* CuInTe2 (Pmn21): PBEsol mean atomic volume 29.7 A^3/atom; vs measured: CuInTe2 (I-42d): volume = 29.33 Å³/atom (diffraction)